First-principles data

r2SCAN+rVV10 run on magnesium zirconium nitride (Mg₃Zr₄N₇) (space group Cmmm) finished: variation of reflectance R with polarisation at 1064 nm = 71 points
HSE06 run on Ge₆As₂P₆Se₃ (space group P31m), carriers: electrons finished: smallest principal electron effective mass (HSE06) = 0.31 mₑ, me* (HSE06, heaviest direction) = 1.00 mₑ, assured DOS mass md* for electrons from HSE06 = 1.58 mₑ, Nv*K* (electrons, HSE06) = 7.7, assured electron complexity factor (HSE06) = 7.7, smallest HSE06 direct gap between the first and second conduction bands near the band edge = 0.03 eV
r²SCAN run on lead niobium oxide (PbNb₄O₆) (space group P4/mmm) finished: incompressibility = 204 GPa
r²SCAN run on KGeB3 (space group R-3m), temperature: 300 finished: lattice thermal conductivity κL in the c direction at 300 K from the phonon BTE with the r2SCAN functional = 15.42 W/m·K
r²SCAN run on Th2S3-type dititanium trioxide (space group Pnma) finished: atomic volume = 9.0 Å3/atom [experiment: Ti2O3 (R-3c): volume = 10.44 Å³/atom (diffraction)]
HSE06 with spin-orbit coupling where it matters, averaged at 300 K, over all directions run on germanium(II) telluride (space group P2₁3), carriers: holes finished: average hole effective mass (HSE06) = 0.17 mₑ [experiment: GeTe (R3m): hole mass = 0.3 m_e (2e+20 carriers per cm³, density-of-states)]
HSE06 run on Ge7SiO16 (space group Cmmm) finished: atomic volume = 9.1 Å3/atom
r²SCAN run on LuGd₃Ge₄O₁₄ (space group R3̄m), temperature: 300 finished: 4ph scattering rate Γ_4ph normalised by the total rate for heat-carrying modes at 300 K (BTE with r2SCAN force constants) = 17.3 %, Λ50 at 300 K (phonon BTE, r2SCAN) = 12.9 nm
r²SCAN run on Ge₃As₄ (space group I4̄2m) finished: G = 33 GPa, Young's modulus = 82 GPa
r2SCAN+rVV10 run on BaCaPCl (space group R3m) finished: G = 18.1 GPa, Young's modulus = 46.3 GPa
an optimally tuned hybrid run on chalcopyrite beryllium silicon nitride (space group I4̄2d) finished: theoretical bandgap energy = 5.71 eV
r2SCAN+U+rVV10 run on NaWO₂F₅ (space group Fmm2) finished: theoretical density = 3.83 g/cm³, decomposition energy ΔEd (compound minus competing phases) = 91 meV atom⁻¹
r2SCAN+rVV10 run on Bi₂SnCuCo₃Zr₃(116) surface (space group Imm2), no spin (remark: may be polar) finished: surface energy γ = 1.78 J/m2
r2SCAN+D4 run on hafnium iodide (HfI₂) (space group P6₃/mmc) finished: G = 19 GPa, Young's modulus = 47 GPa
r²SCAN run on strontium magnesium zinc nitride (SrMgZnN₂) (space group C2/m) finished: ΔEf = -0.55 eV/atom
HSE06 run on AuAgAs₂Te₂ (space group P1̄) finished: theoretical bandgap energy = 0.52 eV
PBEsol run on lanthanum zinc silicide (La₂Zn₅Si₃) (space group P4mm) finished: theoretical bandgap energy = 0.00 eV
r2SCAN+rVV10 run on sodium tin sulfide (Na₂SnS₃) (space group C2/m) finished: atomic volume = 20.9 Å3/atom
r²SCAN run on VNbO₂Cl₄ (space group P1) finished: incompressibility = 16 GPa
PBEsol run on iron beryllium silicide (Fe₃Be₂Si₃) (space group P4/mmm), (110) facet, no spin finished: surface energy γ = 2.11 J/m2
r²SCAN run on thulium sulfide (Tm₄S₃) (space group Pm3̄m) finished: ΔEf = -1.83 eV/atom
r²SCAN run on zirconium boride (Zr₂B₃) (space group Cmcm) finished: theoretical bandgap energy = 0.00 eV
Boltzmann equation in PET-MAD, on a structure that the potential relaxed and DFT didn't run on CsCdP (space group P4/nmm), temperature: 300 finished: wave-like tunneling fraction of κL at 300 K from the Boltzmann transport equation with a machine learning potential = 3.28 %, τ_4ph⁻¹/τ_tot⁻¹ for heat-carrying phonons at T = 300 K (machine-learned potential, Boltzmann equation) = 16.6 %, phonon mean free path at 50% cumulative lattice thermal conductivity at 300 K (BTE, machine-learning potential) = 14.1 nm, BTE-calculated a-axis lattice thermal conductivity κL at T = 300 K using a machine learning potential (MLP) = 2.55 W/m·K, BTE-calculated LTC along the b axis at 300 K using a machine-learning force field (MLFF) = 2.55 W/m·K, κL along c at 300 K (MLIP-BTE) = 0.92 W/m·K
r²SCAN run on W₂Mg₂YHoLi₂N₈ (space group P1) finished: theoretical density = 6.07 g/cm³